Relaxed structures from a DFT study of interstitial Ag in Nb2O5 (C2/c)

They can include metastable forms and reference structures, such as a clean host or a free molecule. Learned potentials proposed many of the starting structures, and made any amorphous part.

A periodic cell (AgNb20O50, charge +1), relaxed in r2SCAN with forces of up to 0.22 eV/Å left:
71
Lattice="6.3972 -7.3394 0.0298 -7.8231 -2.4465 5.3619 -4.9713 -7.3394 -5.4214" pbc="T T T"
O -5.274 -6.835 -4.07
Nb -0.687 -13.477 -4.015
Nb -3.501 -11.035 -4.043
Nb -3.464 -6.167 -3.929
O -1.704 -15.011 -3.37
O -1.695 -10.112 -3.37
O -4.228 -9.478 -2.917
O 2.146 -11.951 -2.795
O -0.654 -12.462 -2.496
O -7.077 -10.044 -2.489
O -0.654 -7.573 -2.467
O -3.174 -11.805 -1.999
O 3.165 -9.414 -1.983
O -3.187 -6.95 -1.992
O -5.998 -12.662 -1.357
Nb -4.26 -8.495 -1.381
O -6.02 -7.752 -1.393
Nb -4.171 -13.301 -1.326
Nb 2.156 -10.97 -1.276
Nb -1.348 -10.942 -1.331
O 0.401 -10.166 -1.301
Nb -7.806 -8.503 -1.342
Nb -1.355 -6.007 -1.311
Nb 2.198 -6.037 -1.314
O 0.422 -5.295 -1.289
O -2.39 -14.261 -0.686
O -8.785 -11.826 -0.702
O -2.421 -9.393 -0.699
O 3.996 -6.96 -0.65
O -2.422 -4.498 -0.652
O -4.957 -10.033 -0.222
O 1.466 -7.586 -0.152
O -4.971 -5.158 -0.191
O 1.532 -2.772 -0.175
O -4.807 -14.742 0.035
O -7.785 -14.396 0.122
O -1.359 -11.908 0.211
O -7.791 -9.462 0.203
O -1.372 -7.043 0.178
O -1.436 -2.149 0.254
O -3.942 -7.689 0.634
O -3.867 -12.49 0.7
O -10.309 -10.122 0.673
O 2.505 -5.249 0.746
O -3.927 -2.78 0.723
Nb -2.137 -8.633 1.238
O -6.721 -11.753 1.329
Nb -4.958 -10.995 1.33
O -6.722 -6.879 1.337
Nb -4.943 -6.17 1.328
Nb -8.502 -6.138 1.326
Nb -8.5 -11.01 1.377
O -0.333 -9.284 1.403
Nb 1.477 -8.565 1.376
O -0.318 -4.423 1.386
Nb -2.104 -3.698 1.402
O -3.134 -10.108 2.023
O -9.495 -7.678 2.03
O -3.174 -5.199 2.012
O -5.649 -9.476 2.512
O -5.644 -4.607 2.477
O 0.757 -7.043 2.606
O -2.217 -7.44 2.691
O -8.543 -5.205 2.877
O -4.637 -6.938 3.39
O -4.632 -2.061 3.412
Nb -2.828 -6.008 4.036
Nb -5.575 -3.687 4.028
O -7.451 -3.225 4.044
Nb -2.939 -11.052 4.067
Ag -1.011 -8.491 4.084

A periodic cell (AgNb20O50, charge +3), relaxed in r2SCAN with forces of up to 0.21 eV/Å left:
71
Lattice="6.3972 -7.3394 0.0298 -7.8231 -2.4465 5.3619 -4.9713 -7.3394 -5.4214" pbc="T T T"
Nb -0.727 -13.604 -4.143
Nb -3.571 -6.172 -4.053
Nb -3.574 -11.134 -4.025
O -5.358 -6.939 -4.048
O -1.779 -15.041 -3.375
O -1.72 -10.19 -3.38
O -4.224 -9.551 -2.861
O 2.13 -11.998 -2.802
O -0.643 -12.531 -2.5
O -7.059 -10.09 -2.511
O -0.742 -7.658 -2.461
O -3.201 -11.901 -2.019
O 3.191 -9.415 -1.984
O -3.258 -6.992 -1.96
Nb -1.456 -10.775 -1.457
O -6.105 -7.849 -1.507
Nb -4.249 -13.437 -1.367
Nb -8.01 -8.72 -1.408
Nb -4.264 -8.548 -1.354
O 0.331 -5.338 -1.416
O -6.021 -12.675 -1.282
Nb 2.199 -10.939 -1.322
O 0.362 -10.267 -1.296
Nb -1.453 -6.111 -1.295
Nb 2.09 -6.063 -1.327
Ag -6.722 -6.102 -0.803
O -2.557 -14.434 -0.669
O -8.855 -11.876 -0.688
O -2.449 -9.388 -0.656
O -2.407 -4.506 -0.681
O 3.941 -6.979 -0.645
O -5.025 -14.954 -0.163
O -4.981 -10.06 -0.201
O 1.385 -7.623 -0.206
O -4.782 -5.104 -0.059
O 1.392 -2.763 -0.129
O -1.399 -11.99 0.084
O -7.792 -9.51 0.212
O -1.392 -2.15 0.213
O -7.837 -14.396 0.264
O -1.44 -7.047 0.26
O -3.909 -12.582 0.718
O -10.347 -10.152 0.677
O -3.967 -7.718 0.713
O 2.429 -5.293 0.714
O -3.918 -2.769 0.705
O -6.745 -6.796 1.117
Nb -8.53 -11.027 1.331
Nb 1.373 -8.604 1.329
Nb -2.12 -3.678 1.327
O -6.757 -11.787 1.369
Nb -4.996 -11.014 1.354
O -0.39 -9.355 1.358
Nb -2.149 -8.589 1.435
Nb -8.678 -6.165 1.398
O -0.372 -4.492 1.361
Nb -4.8 -6.133 1.486
O -3.158 -10.158 2.025
O -9.587 -7.726 2.014
O -3.122 -5.236 2.087
O -5.682 -9.496 2.489
O 0.675 -7.088 2.528
O -5.755 -4.671 2.545
O -8.498 -5.187 2.901
O -2.146 -7.61 2.968
O -4.659 -6.979 3.429
O -4.701 -2.156 3.364
Nb -2.839 -10.96 4.051
O -1.075 -10.213 4.078
Nb -5.75 -3.729 4.097
Nb -2.809 -6.069 4.15

A periodic cell (AgNb20O50, charge +3, atomic moments summing to 1.8 μB), relaxed in r2SCAN with forces of up to 0.17 eV/Å left:
71
Lattice="6.3972 -7.3394 0.0298 -7.8231 -2.4465 5.3619 -4.9713 -7.3394 -5.4214" pbc="T T T"
Nb -0.735 -13.571 -4.117
O -5.348 -6.903 -4.063
Nb -3.57 -11.114 -4.041
Nb -3.557 -6.175 -4.049
O -1.747 -15.062 -3.394
O -1.745 -10.167 -3.374
O -4.242 -9.555 -2.879
O 2.131 -11.979 -2.837
O -0.694 -12.472 -2.556
O -7.069 -10.156 -2.512
O -0.732 -7.654 -2.457
O -3.211 -11.88 -2.012
O 3.175 -9.418 -1.977
O -3.258 -6.987 -1.989
O -6.077 -7.91 -1.487
Nb -4.246 -13.416 -1.37
Nb -1.467 -10.802 -1.408
Nb -7.938 -8.767 -1.429
Nb -4.248 -8.556 -1.367
O 0.324 -5.339 -1.372
O -6.009 -12.677 -1.32
Nb 2.181 -10.942 -1.337
O 0.353 -10.268 -1.305
Nb -1.448 -6.129 -1.3
Nb 2.08 -6.083 -1.316
Ag -6.725 -6.085 -0.781
O -2.353 -14.333 -0.701
O -8.856 -11.871 -0.693
O -2.444 -9.365 -0.66
O 3.93 -6.962 -0.652
O -2.465 -4.539 -0.676
O -4.874 -14.961 -0.183
O -4.96 -10.078 -0.201
O 1.392 -7.634 -0.197
O -4.909 -5.204 -0.155
O 1.394 -2.757 -0.149
O -7.808 -14.398 0.212
O -1.46 -11.9 0.174
O -7.81 -9.512 0.215
O -1.433 -2.153 0.224
O -1.45 -7.054 0.259
O -3.923 -12.6 0.723
O -10.347 -10.159 0.69
O -3.979 -7.729 0.72
O 2.436 -5.279 0.707
O -3.956 -2.82 0.699
Nb -8.54 -11.05 1.344
Nb 1.394 -8.616 1.342
O -6.753 -6.792 1.278
O -0.371 -4.496 1.339
Nb -2.127 -3.722 1.297
O -6.759 -11.788 1.354
Nb -4.996 -11.02 1.356
O -0.378 -9.343 1.374
Nb -2.145 -8.601 1.433
Nb -8.677 -6.141 1.438
Nb -4.855 -6.195 1.508
O -3.164 -10.159 2.036
O -9.575 -7.717 2.025
O -3.158 -5.255 2.034
O -5.695 -9.497 2.492
O 0.718 -7.079 2.534
O -5.719 -4.622 2.527
O -8.513 -5.178 2.947
O -2.144 -7.603 2.95
O -4.668 -6.976 3.419
O -4.696 -2.118 3.384
Nb -2.85 -10.941 4.074
O -1.082 -10.205 4.094
Nb -2.816 -6.058 4.122
Nb -5.745 -3.704 4.088

A periodic cell (AgNb20O50, charge +2, atomic moments summing to 0.9 μB), relaxed in r2SCAN with forces of up to 0.19 eV/Å left:
71
Lattice="6.3972 -7.3394 0.0298 -7.8231 -2.4465 5.3619 -4.9713 -7.3394 -5.4214" pbc="T T T"
Nb -0.773 -13.541 -4.058
Nb -3.532 -11.031 -4.098
O -5.337 -6.865 -4.092
Nb -3.521 -6.301 -3.981
O -1.757 -15.063 -3.391
O -1.717 -10.149 -3.424
O -4.246 -9.499 -2.934
O 2.153 -12.046 -2.73
O -0.699 -12.483 -2.573
O -7.104 -10.079 -2.519
O -0.74 -7.583 -2.511
O -3.216 -11.872 -2.054
O 3.187 -9.436 -1.989
O -3.222 -6.99 -2.019
Nb -4.182 -13.406 -1.43
O -6.048 -12.749 -1.365
Nb -1.408 -10.969 -1.355
O 0.377 -10.226 -1.353
Nb -7.82 -8.542 -1.382
Nb -4.263 -8.537 -1.382
O -6.042 -7.796 -1.395
Nb 2.137 -6.079 -1.317
Nb -1.407 -6.02 -1.35
O 0.366 -5.319 -1.332
Nb 2.161 -10.902 -1.224
O -2.487 -14.331 -0.719
O -8.83 -11.861 -0.747
O -2.453 -9.44 -0.72
O 3.922 -7.019 -0.684
O -2.429 -4.515 -0.667
O -4.994 -10.079 -0.251
O 1.406 -7.647 -0.195
O -4.984 -5.174 -0.221
O 1.442 -2.747 -0.227
O -4.987 -14.958 -0.13
O -7.988 -14.475 0.009
O -1.419 -11.973 0.156
O -7.842 -9.5 0.167
O -1.402 -7.047 0.173
O -1.399 -2.17 0.222
O -10.363 -10.192 0.632
O -3.947 -7.721 0.647
O -3.923 -12.543 0.658
O 2.414 -5.288 0.706
O -3.934 -2.823 0.692
Ag -6.206 -13.503 0.86
Nb -8.569 -11.012 1.332
O -0.354 -9.377 1.33
Nb -2.094 -8.554 1.292
Nb 1.408 -8.617 1.349
O -6.79 -6.917 1.269
Nb -8.56 -6.157 1.316
Nb -5.017 -6.2 1.276
Nb -4.833 -10.891 1.359
O -0.337 -4.455 1.381
Nb -2.102 -3.721 1.363
O -6.73 -11.632 1.464
O -3.136 -10.124 2.003
O -9.581 -7.696 1.981
O -3.174 -5.266 1.965
O -5.696 -4.638 2.441
O -5.699 -9.461 2.473
O 0.693 -7.083 2.495
O -2.114 -7.615 2.84
O -8.524 -5.163 2.843
O -4.693 -6.988 3.315
O -4.661 -2.093 3.363
Nb -2.945 -6.057 3.899
Nb -5.68 -3.648 3.96
Nb -2.821 -10.986 4.071
O -1.053 -10.24 4.053

A periodic cell (AgNb20O50, charge +5), relaxed in r2SCAN with forces of up to 0.19 eV/Å left:
71
Lattice="6.3972 -7.3394 0.0298 -7.8231 -2.4465 5.3619 -4.9713 -7.3394 -5.4214" pbc="T T T"
Nb -0.739 -13.602 -4.115
O -5.346 -6.892 -4.091
Nb -3.55 -6.176 -4.053
Nb -3.584 -11.129 -4.027
O -1.729 -15.092 -3.397
O -1.712 -10.197 -3.392
O 2.142 -11.969 -2.87
O -4.234 -9.545 -2.853
O -7 -10.178 -2.498
O -0.644 -12.557 -2.427
O -0.746 -7.69 -2.434
O -3.193 -11.866 -2.02
O 3.173 -9.433 -1.986
O -3.259 -6.992 -1.999
Nb -1.468 -10.719 -1.484
Nb -7.932 -8.858 -1.487
O -6.11 -7.783 -1.475
Nb -4.243 -13.4 -1.382
Nb 2.17 -10.945 -1.362
O 0.306 -5.338 -1.397
O -6 -12.684 -1.305
O 0.346 -10.247 -1.312
Nb -4.269 -8.535 -1.347
Nb -1.453 -6.16 -1.297
Nb 2.049 -6.095 -1.294
O -2.248 -14.301 -0.724
O -8.857 -11.872 -0.709
Ag -6.807 -6.097 -0.705
O -2.465 -9.372 -0.633
O 3.934 -6.952 -0.633
O -2.534 -4.581 -0.647
O -5.033 -5.304 -0.251
O -4.749 -14.955 -0.186
O -4.997 -10.043 -0.197
O 1.383 -7.638 -0.194
O 1.388 -2.768 -0.145
O -1.387 -11.947 0.125
O -7.813 -9.486 0.221
O -1.441 -2.139 0.209
O -7.815 -14.377 0.284
O -1.444 -7.06 0.276
O -3.884 -12.568 0.719
O -10.353 -10.176 0.691
O -3.976 -7.715 0.725
O 2.442 -5.284 0.728
O -3.986 -2.846 0.698
O -6.758 -6.762 1.166
Nb -2.097 -3.661 1.222
O -6.765 -11.789 1.333
Nb -8.53 -11.005 1.317
Nb 1.364 -8.635 1.342
O -0.38 -4.51 1.311
Nb -5.019 -11.001 1.356
O -0.4 -9.355 1.376
Nb -2.152 -8.58 1.45
Nb -8.718 -6.133 1.48
Nb -4.763 -6.157 1.572
O -3.166 -10.163 2.05
O -9.567 -7.726 2.049
O -3.148 -5.239 2.021
O -5.696 -9.5 2.505
O 0.74 -7.078 2.532
O -5.738 -4.615 2.504
O -2.168 -7.601 2.985
O -8.487 -5.189 2.986
O -4.697 -6.973 3.414
O -4.704 -2.123 3.388
Nb -2.846 -10.898 4.028
O -1.086 -10.187 4.095
Nb -5.766 -3.741 4.096
Nb -2.802 -6.07 4.174

A periodic cell (AgNb20O50, charge +4, atomic moments summing to 0.9 μB), relaxed in r2SCAN with forces of up to 0.19 eV/Å left:
71
Lattice="6.3972 -7.3394 0.0298 -7.8231 -2.4465 5.3619 -4.9713 -7.3394 -5.4214" pbc="T T T"
Nb -0.74 -13.599 -4.125
O -5.353 -6.914 -4.074
Nb -3.576 -11.131 -4.025
Nb -3.565 -6.179 -4.05
O -1.75 -15.068 -3.387
O -1.72 -10.192 -3.384
O -4.233 -9.55 -2.858
O 2.138 -11.983 -2.838
O -0.65 -12.545 -2.465
O -7.028 -10.137 -2.504
O -0.74 -7.675 -2.443
O -3.197 -11.883 -2.017
O 3.181 -9.42 -1.984
O -3.261 -6.992 -1.979
Nb -1.462 -10.749 -1.464
Nb -7.966 -8.804 -1.452
O -6.106 -7.812 -1.487
Nb -4.247 -13.419 -1.377
Nb -4.268 -8.543 -1.351
O 0.319 -5.337 -1.398
O -6.011 -12.683 -1.296
Nb 2.184 -10.942 -1.342
O 0.355 -10.257 -1.309
Nb -1.449 -6.134 -1.295
Nb 2.075 -6.077 -1.318
O -2.406 -14.368 -0.693
O -8.857 -11.872 -0.7
Ag -6.772 -6.098 -0.749
O -2.462 -4.536 -0.666
O -2.457 -9.377 -0.647
O 3.937 -6.961 -0.643
O -4.877 -14.959 -0.177
O -4.983 -10.055 -0.198
O 1.39 -7.628 -0.199
O -4.897 -5.196 -0.157
O 1.387 -2.768 -0.139
O -1.395 -11.962 0.108
O -7.803 -9.497 0.221
O -1.42 -2.142 0.215
O -7.819 -14.384 0.271
O -1.447 -7.053 0.269
O -3.898 -12.579 0.717
O -10.349 -10.167 0.69
O -3.976 -7.723 0.72
O 2.44 -5.286 0.724
O -3.956 -2.812 0.703
O -6.75 -6.775 1.154
O -6.762 -11.788 1.345
Nb -8.533 -11.017 1.329
Nb 1.367 -8.62 1.332
O -0.374 -4.504 1.342
Nb -2.102 -3.671 1.267
Nb -5.008 -11.014 1.355
O -0.396 -9.355 1.361
Nb -2.152 -8.586 1.442
Nb -8.697 -6.152 1.442
Nb -4.782 -6.145 1.518
O -3.165 -10.159 2.041
O -9.573 -7.729 2.033
O -3.14 -5.237 2.04
O -5.694 -9.497 2.493
O 0.711 -7.083 2.528
O -5.742 -4.64 2.525
O -8.498 -5.181 2.941
O -2.157 -7.605 2.973
O -4.675 -6.974 3.422
O -4.708 -2.133 3.381
Nb -2.843 -10.926 4.041
O -1.081 -10.2 4.088
Nb -5.76 -3.738 4.099
Nb -2.81 -6.071 4.16

A periodic cell (AgNb20O50, charge +3), relaxed in r2SCAN:
71
Lattice="6.3972 -7.3394 0.0298 -7.8231 -2.4465 5.3619 -4.9713 -7.3394 -5.4214" pbc="T T T"
Nb -0.783 -13.532 -4.052
Nb -3.525 -11.024 -4.106
O -5.345 -6.871 -4.109
Nb -3.532 -6.366 -3.925
O -1.771 -15.063 -3.387
O -1.718 -10.151 -3.439
O 2.076 -11.959 -2.857
O -4.233 -9.475 -2.945
O -0.713 -12.482 -2.565
O -7.12 -10.096 -2.517
O -0.755 -7.6 -2.521
O -3.219 -11.861 -2.049
O 3.195 -9.433 -1.994
O -3.258 -6.955 -2.014
Nb -4.127 -13.417 -1.428
O 0.379 -10.204 -1.351
Nb -7.81 -8.57 -1.384
Nb -4.274 -8.57 -1.362
O -6.045 -7.804 -1.402
Nb -1.404 -6.001 -1.369
Nb -1.405 -10.969 -1.343
Nb 2.123 -6.112 -1.307
O 0.367 -5.313 -1.333
O -6.056 -12.795 -1.158
Nb 2.151 -10.867 -1.224
O -8.834 -11.861 -0.755
O -2.497 -14.341 -0.719
O -2.456 -9.437 -0.714
O 3.909 -7.029 -0.687
O -2.436 -4.506 -0.691
O -5.013 -10.091 -0.261
O -4.968 -5.192 -0.299
O 1.386 -7.656 -0.198
O 1.438 -2.755 -0.242
O -5.007 -14.932 -0.079
O -8.034 -14.476 0.024
O -1.384 -11.973 0.158
O -7.823 -9.518 0.173
O -1.403 -7.03 0.163
O -1.398 -2.171 0.233
O -10.35 -10.193 0.627
O -3.855 -12.494 0.669
O -3.952 -7.717 0.652
O 2.391 -5.301 0.707
O -3.951 -2.826 0.669
Ag -6.081 -13.488 0.777
O -6.785 -6.906 1.249
Nb -5.022 -6.178 1.233
Nb -8.54 -11.035 1.327
O -0.355 -9.371 1.339
Nb -2.076 -8.513 1.289
Nb -8.56 -6.149 1.336
Nb -4.794 -10.862 1.375
Nb 1.406 -8.614 1.359
O -0.339 -4.455 1.432
Nb -2.097 -3.73 1.353
O -6.698 -11.738 1.466
O -3.128 -10.094 2.019
O -9.591 -7.693 1.988
O -3.168 -5.273 1.96
O -5.681 -4.629 2.414
O -5.744 -9.488 2.468
O 0.67 -7.062 2.489
O -2.082 -7.588 2.851
O -8.507 -5.159 2.864
O -4.71 -7.005 3.297
O -4.668 -2.086 3.365
Nb -3.023 -6.103 3.903
Nb -5.675 -3.656 3.948
Nb -2.802 -10.981 4.085
O -1.041 -10.23 4.065

A periodic cell (AgNb20O50, charge +2, atomic moments summing to 0.9 μB), relaxed in r2SCAN with forces of up to 0.26 eV/Å left:
71
Lattice="6.3972 -7.3394 0.0298 -7.8231 -2.4465 5.3619 -4.9713 -7.3394 -5.4214" pbc="T T T"
Ag -5.183 -8.936 -4.232
Nb -3.449 -6.089 -4.062
Nb -0.721 -13.488 -4.034
Nb -3.454 -11.199 -4.003
O -5.298 -6.838 -4.049
O -1.723 -15.073 -3.439
O -1.688 -10.223 -3.405
O 2.122 -11.981 -2.891
O -7.095 -10.043 -2.672
O -4.041 -9.592 -2.709
O -0.702 -12.542 -2.5
O -0.701 -7.652 -2.525
O 3.136 -9.469 -2.082
O -3.19 -11.924 -2.02
O -3.215 -6.993 -2.014
Nb -4.261 -13.459 -1.402
O -6.04 -12.721 -1.395
Nb 2.144 -10.988 -1.353
O 0.372 -10.259 -1.354
Nb -7.819 -8.563 -1.399
O -6.01 -7.838 -1.433
Nb -1.385 -6.119 -1.358
Nb 2.147 -6.133 -1.411
Nb -1.408 -10.965 -1.331
O 0.376 -5.369 -1.343
Nb -4.213 -8.444 -1.199
O -2.443 -14.369 -0.742
O -8.886 -11.924 -0.741
O 3.966 -6.989 -0.711
O -2.46 -4.6 -0.723
O -2.398 -9.44 -0.642
O -4.961 -14.998 -0.256
O -4.982 -10.092 -0.234
O 1.443 -7.675 -0.238
O -4.974 -5.224 -0.211
O 1.396 -2.723 -0.071
O -1.642 -2.272 -0.057
O -7.821 -9.569 0.111
O -7.822 -14.424 0.176
O -1.381 -11.991 0.176
O -1.394 -7.075 0.211
O -3.935 -12.642 0.631
O -10.357 -10.171 0.646
O -3.931 -7.733 0.705
O 2.454 -5.338 0.679
O -3.989 -2.884 0.661
O -6.784 -11.842 1.256
Nb -8.554 -11.09 1.303
Nb -5.012 -11.126 1.258
Nb -2.064 -8.611 1.349
Nb 1.462 -8.621 1.314
O -6.759 -6.976 1.28
Nb -8.52 -6.169 1.266
Nb -5.024 -6.178 1.336
Nb -2.215 -3.841 1.297
O -0.323 -9.38 1.381
O -0.348 -4.389 1.377
O -3.167 -10.179 1.938
O -9.54 -7.73 1.962
O -3.172 -5.321 2.01
O -5.693 -9.56 2.427
O 0.72 -7.085 2.471
O -5.709 -4.679 2.507
O -8.505 -5.196 2.788
O -2.123 -7.661 2.907
O -4.643 -2.13 3.348
O -4.654 -7.021 3.364
Nb -2.899 -10.906 3.828
Nb -5.649 -3.642 4.011
O -1.082 -10.307 4.051
Nb -2.85 -6.125 4.05

A periodic cell (AgNb20O50, charge +1), relaxed in r2SCAN with forces of up to 0.25 eV/Å left:
71
Lattice="6.3972 -7.3394 0.0298 -7.8231 -2.4465 5.3619 -4.9713 -7.3394 -5.4214" pbc="T T T"
Nb -0.754 -13.591 -4.065
Nb -3.518 -11.063 -4.087
O -5.325 -6.904 -4.073
Nb -3.521 -6.235 -4.039
O -1.751 -15.096 -3.399
O -1.715 -10.171 -3.42
O -4.243 -9.524 -2.936
O 2.238 -12.131 -2.662
O -0.704 -12.519 -2.58
O -7.096 -10.091 -2.513
O -0.722 -7.617 -2.485
O -3.218 -11.896 -2.033
O 3.183 -9.461 -1.998
O -3.186 -7.029 -2.017
Nb -4.229 -13.43 -1.396
O -6.044 -12.737 -1.391
Nb -1.421 -11 -1.358
O 0.381 -10.275 -1.385
Nb -7.821 -8.537 -1.383
Nb -4.247 -8.536 -1.401
O -6.033 -7.811 -1.389
Nb -1.411 -6.056 -1.334
Nb 2.148 -6.089 -1.326
O 0.369 -5.352 -1.343
Nb 2.174 -10.941 -1.22
O -2.46 -14.323 -0.726
O -8.833 -11.888 -0.739
O -2.429 -9.452 -0.727
O 3.914 -7.072 -0.677
O -2.411 -4.539 -0.641
O -4.931 -10.089 -0.259
O -4.959 -14.968 -0.163
O 1.406 -7.667 -0.195
O -4.98 -5.185 -0.179
O 1.443 -2.767 -0.212
O -7.972 -14.59 -0.051
O -1.417 -11.983 0.169
O -7.881 -9.466 0.168
O -1.387 -7.069 0.187
O -1.395 -2.195 0.219
O -10.366 -10.195 0.636
O -3.933 -7.736 0.649
O -3.945 -12.604 0.669
O 2.424 -5.312 0.713
O -3.93 -2.838 0.694
Ag -6.582 -13.523 1.143
Nb -8.598 -10.997 1.332
Nb -4.843 -10.955 1.329
O -0.353 -9.399 1.326
Nb -2.108 -8.597 1.303
O -6.781 -6.935 1.275
Nb -8.558 -6.186 1.307
Nb -5.006 -6.228 1.305
O -6.731 -11.46 1.359
Nb 1.401 -8.629 1.351
O -0.33 -4.474 1.38
Nb -2.095 -3.738 1.374
O -3.123 -10.156 2.004
O -9.548 -7.731 1.969
O -3.167 -5.283 1.986
O -5.633 -9.461 2.477
O 0.702 -7.106 2.51
O -5.698 -4.657 2.46
O -2.107 -7.628 2.83
O -8.524 -5.199 2.844
O -4.684 -6.994 3.326
O -4.657 -2.118 3.362
Nb -2.898 -6.061 3.921
Nb -5.678 -3.662 3.976
Nb -2.826 -11.02 4.059
O -1.059 -10.263 4.051

A periodic cell (AgNb20O50, charge +2, atomic moments summing to 0.9 μB), relaxed in r2SCAN with forces of up to 0.24 eV/Å left:
71
Lattice="6.3972 -7.3394 0.0298 -7.8231 -2.4465 5.3619 -4.9713 -7.3394 -5.4214" pbc="T T T"
Nb -3.501 -11.015 -4.068
O -5.265 -6.838 -4.086
Nb -0.69 -13.491 -4.04
Nb -3.457 -6.235 -3.848
O -1.721 -14.997 -3.364
O -1.701 -10.117 -3.382
O -4.232 -9.479 -2.924
O 2.155 -11.948 -2.805
O -0.635 -12.458 -2.53
O -7.087 -10.048 -2.492
O -0.661 -7.577 -2.45
O -3.169 -11.814 -2.027
O 3.19 -9.411 -1.977
O -3.189 -6.962 -1.956
O -5.999 -12.722 -1.355
Nb -1.317 -10.964 -1.356
Nb -4.289 -8.527 -1.368
O -6.031 -7.759 -1.4
Nb -4.129 -13.271 -1.289
Nb 2.171 -10.972 -1.283
O 0.412 -10.162 -1.298
Nb -7.817 -8.511 -1.333
Nb -1.341 -6.014 -1.279
Nb 2.199 -6.04 -1.319
O 0.429 -5.293 -1.271
O -2.366 -14.248 -0.678
O -8.811 -11.818 -0.697
O -2.421 -9.409 -0.724
O 3.997 -6.97 -0.661
O -2.414 -4.496 -0.644
O -4.959 -10.066 -0.225
O -4.965 -5.152 -0.192
O 1.465 -2.726 -0.197
O 1.466 -7.566 -0.124
O -4.717 -14.858 0.045
O -7.746 -14.437 0.049
O -1.373 -11.915 0.193
O -7.797 -9.465 0.215
O -1.372 -7.048 0.21
O -1.401 -2.143 0.247
O -3.953 -7.703 0.625
O -3.886 -12.535 0.715
O -10.318 -10.15 0.69
O 2.53 -5.218 0.724
O -3.919 -2.772 0.724
Nb -2.145 -8.704 1.172
O -6.729 -11.772 1.331
Nb -4.974 -11.012 1.348
O -6.72 -6.881 1.334
Nb -4.941 -6.175 1.319
Nb -8.492 -6.146 1.349
Nb -8.501 -11.006 1.388
O -0.342 -9.291 1.413
Nb 1.479 -8.577 1.382
O -0.311 -4.422 1.395
Nb -2.09 -3.691 1.391
O -3.134 -10.148 2.001
O -3.157 -5.22 2.008
O -9.488 -7.669 2.064
O -5.653 -9.488 2.509
O -5.652 -4.595 2.478
O -2.316 -7.542 2.684
O 0.715 -7.091 2.68
O -8.47 -5.159 2.884
O -4.667 -6.919 3.388
O -4.64 -2.065 3.425
Nb -2.88 -5.962 4.007
Nb -5.627 -3.663 4.02
Nb -2.906 -11.043 4.059
O -1.059 -10.313 4.06
Ag -1.009 -8.194 4.062
